We ran revPBE on VHfCN (space group #123) (remark: doubtful) and found that its magnetization M is 0.06 μB/atom.

When a freestanding sheet of ordered SnS0.5Se1.5 is calculated with PBEsol (remark: doubtful), the conduction band minimum below the vacuum level is 5.23 eV.

When LaRhSi3 (space group #107) is calculated with PBEsol, the formation enthalpy is -0.91 eV per atom.

We ran PBE+D3(BJ) on TaTiSe4 (space group #164) and found that its formation enthalpy is -0.90 eV per atom.

We ran PET-OMat-S (machine-learned potential) on Ni4AgCuSn2 (space group #166) (ε_[0001] = +1.5%, uniaxial) and found that its mean atomic volume is 14.1 Å^3/atom.

We ran PBEsol on Ba10As5ClBr4 (space group #166) and found that its mean atomic volume is 37.2 Å^3/atom.

We ran PBEsol on Sr2ScTaO6 (space group #15) and found that its formation enthalpy is -3.29 eV per atom.

When B1 NaH (+1% equibiaxial strain in (001)) is calculated with r²SCAN, the mean atomic volume is 13.9 Å^3/atom. As measured, unstrained NaH (Fm-3m) has a volume of 14.53 Å³/atom (diffraction).